[r2SCAN+rVV10] LaPtAu (P-62m): density ρ = 13.20 g/cc, E_hull (compound itself excluded from the hull) = 5 meV atom⁻¹, cohesive energy of the solid = 5.73 eV/atom, DOS at E_F = 0.43 per eV per atom
[PBE] GdCu (Pm-3m): atomic volume = 21.7 Å³ per atom; vs experiment: volume = 21.47 Å³/atom (diffraction)
[r2SCAN] rhombohedral Ca2Hf7O16 (R-3, #148): calculated direct band gap = 5.00 eV
[r2SCAN] tetragonal Ba2TmO3F (I4mm, #107): density ρ = 6.74 g/cc, E_hull (compound itself excluded from the hull) = 8 meV atom⁻¹
[r2SCAN] TiPtGa (P63/mmc): formation energy from the elements = -0.90 eV/atom
[r2SCAN] tetragonal Ba2CaMgSn2 (P-4m2, #115): density ρ = 4.43 g/cc, E_hull (compound itself excluded from the hull) = 6 meV atom⁻¹, cohesive energy of the solid = 3.15 eV/atom
[r2SCAN] Cs2PbO3 (Cmcm): density ρ = 6.37 g/cc, E_hull (compound itself excluded from the hull) = -71 meV atom⁻¹, cohesive energy of the solid = 3.47 eV/atom
[r2SCAN+rVV10] rhombohedral TlAsTe2 (R-3m, #166): bulk modulus = 39 GPa
[r2SCAN+rVV10] orthorhombic RbKAu2Te2 (Pmma, #51): density ρ = 6.27 g/cc, E_hull (compound itself excluded from the hull) = 7 meV atom⁻¹
[r2SCAN+U] rhombohedral SrMnCl6 (R3, #146): calculated band gap = 1.20 eV
[r2SCAN] Mn3SiN4 (I-42m): noncollinear (NCL) energy gain ΔE vs. the lowest collinear (CL) state = 0.0 meV per magnetic atom, noncollinear stabilization energy with the crystal structure held fixed = 0.0 meV per magnetic atom, stabilisation energy of non-coplanar magnetic order with respect to the lowest-energy planar or collinear order = 0.0 meV per magnetic atom, energy lowering from the trial's own spin structure to the most stable one found, whether collinear or non-collinear = 0.0 meV per magnetic atom, net magnetic moment per magnetic atom with unconstrained spin directions = 1.00 μB, net magnetization after relaxing the spin orientations = 0.40 T
[r2SCAN] tetragonal lithium calcium germanate (I-42m, #121): modulus of rigidity (G) = 51.3 GPa, E-modulus = 130 GPa